Compound	Space group	Method	Volume [A^3/atom]	expt.
trigonal BaCuAl3Si3O12	P-3, #147	r²SCAN	14.0	-
tetragonal KPtGa	P4/nmm, #129	r2SCAN+rVV10	24.4	-
monoclinic Cu11Au7Si2	Cm, #8	r²SCAN	13.7	-
tetragonal Hf3Ge	I-4, #82	r²SCAN	20.3	-
Ga2IrO6	Pnnm	r²SCAN	10.7	-
rhombohedral CaSn(SO4)3	R3, #146	r2SCANh	14.6	-
monoclinic SiPN3	Cc, #9	r²SCAN	11.2	-
tetragonal Li2BeO2	I-42d, #122	PBE0	7.7	-
tetragonal KLiAu	P4/nmm, #129	r²SCAN	27.0	-
Sn2Ge9Si2	P2221	HSEsol	24.0	-
Co2O3	R-3c	HSE	8.4	-
monoclinic Cu2SiSe3	Cc, #9	r²SCAN	20.6	-
orthorhombic Y2HfO5	Cmcm, #63	r²SCAN	15.5	-
orthorhombic K3Mn2H2F5	Immm, #71	r2SCAN+rVV10	14.4	-
tetragonal strontium oxide (SrO)	P4/mnc, #128	r²SCAN	18.1	SrO (Fm-3m): volume = 17.01 Å³/atom (diffraction)
trigonal lithium monoarsenide (LiAs)	P3221, #154	r²SCAN	18.2	LiAs (P21/c): volume = 18.01 Å³/atom (diffraction)